Calculated properties

## tetragonal spinel cupric ferrite, transition: Curie
HSE06 fit to orders results
mean-field T_C from exchange constants fitted to HSE06 energies of magnetic configurations: 195 K
paramagnetic Curie temperature θ_p by energy-mapping analysis with HSE06: -19 K
width of the magnon spectrum from mapping HSE06 energies of magnetic orders onto a spin model: 133 meV
spin-wave stiffness D from HSE06 energy mapping: 21 meV Å²

## In2HfO5 [P2_1/c, monoclinic]
r²SCAN results
computed band-gap energy: 2.5 eV

## LaNi2Au3Sb4 [Pm, monoclinic]
r2SCAN+rVV10 results
atomic volume: 21 Å^3/atom

## CoS2 [Pa-3]
derived from a Pourbaix diagram (r2SCAN, with tabulated energies of ions and oxides) results
largest thermodynamic driving force for aqueous decomposition at pH 0 over the −0.2 to 0.2 V potential window, normalized per Co atom: 1.15 eV

## Ca2SnS4 [Pmn21]
r2SCAN+rVV10 results
net magnetic moment μ: 0.0 Bohr magnetons per atom

## (100) YMn4C4 surface [I4/m, tetragonal]
r²SCAN results
work function: 2.8 eV

## bismuth iron chromium oxide (Bi2FeCrO6) [R3, rhombohedral], (0001) slab
r2SCAN+U results
surface energy σ: 1.0 J m⁻²

## Ga2AlB3 [P-3, trigonal]
r²SCAN results
atomic volume: 12 Å^3/atom